formula & space group & case & method & remark & ω$_{max}$(Γ) [1/cm] & experimental value \\
\hline
Al2PAs & P3m1 & - & GGA-PBEsol & without LO-TO splitting & 412 & - \\
Ba$_{2}$BiNbO$_{6}$ & No. 38 & - & GGA-PBE & without LO-TO splitting & 757 & - \\
NbAl$_{5}$ & No. 182 & +0.8% uniaxial strain parallel to [0001] & PET-MAD-S 1.6 (machine-learned potential) & without LO-TO splitting & 354 & - \\
Na$_{3}$Au & No. 225 & - & WC & without LO-TO splitting & 166 & - \\
cinnabar-type CdTe & - & - & PET-MAD-S 1.6 (machine-learned potential) & without LO-TO splitting & 159 & CdTe (F-43m): highest zone-centre phonon = 141 cm⁻¹ (Raman scattering) \\
NbTaAl$_{6}$ & No. 65 & - & GGA-PBEsol & without LO-TO splitting & 397 & - \\
Hf$_{2}$N & No. 136 & - & SevenNet-l3i5 (machine-learned potential) & without LO-TO splitting & 463 & - \\
PtTe$_{2}$ & - & two-dimensional (2D) nanosheet & GGA-PBE & without LO-TO splitting & 175 & - \\